Compound	Symmetry	Theory	Shear modulus [GPa]	Young's modulus [GPa]	experiment
C49 TiSi2	Cmcm, orthorhombic	r2SCAN	116	270	TiSi2 (C49, Cmcm): Young's modulus 142 GPa (film, wafer curvature); TiSi2 (Fddd): shear modulus 116.9 GPa (single crystal, Hill average of Nakamura's measured elastic constants)
Th5C	R-3m, rhombohedral	r2SCAN	41	99	-
half-Heusler TiCoSb	-	r2SCAN	85	215	Young's modulus 196 GPa (half-Heusler, polycrystal, PEM)
spinel ZnSc2Se4	-	r2SCAN	30	78	-
Ti4TaC4	C2/m	r2SCAN	165	398	-
Rh2O3(II)-type Fe2O3	Pbcn	r2SCAN+U	96	250	Fe2O3 (hematite, R-3c): shear modulus 92.8 GPa (isotropic mean value for mineral), Young's modulus 200 GPa (approximate)
Ba2LaO3	Immm, orthorhombic	r2SCAN	45	115	-
Ta8Ir	I4/mmm, tetragonal	r2SCAN+rVV10	70	190	-
Ni2IO6	Pnnm, orthorhombic	r2SCAN+U	65	167	-
Ga2TeSe2	I41md, tetragonal	r2SCAN+rVV10	20	48	-
Pr6MoO12	R-3	r2SCAN	58	153	-
LiMg2InTe4	I-42m	r2SCAN+rVV10	12	33	-
Mn4Fe3Al	Immm, orthorhombic	r2SCAN	70	173	-
KBaYB6O12	R3	r2SCAN	26	66	-
Ba3SiO5	I4/mcm, tetragonal	r2SCAN	40	103	-
Zr2CuGeSi3	Cmcm	r2SCAN	95	229	-
MgMn4O8	P-1, triclinic	r2SCAN+U	62	157	-
LaTiTaO6	Pna21	r2SCAN	87	225	-
AgCdGaTe3	Cm, monoclinic	r2SCAN+rVV10	15	40	-
BeAl2S4	I-42m, tetragonal	r2SCAN	39	96	-
Tb2NiIr	P21/m, monoclinic	r2SCAN	34	90	-
Hf3Nb2B6	Cmmm	r2SCAN	198	465	-
Pr2WC2	P42/mnm, tetragonal	r2SCAN	70	180	-
Ca3Ag6Sn5	Immm, orthorhombic	r2SCAN+rVV10	29	76	-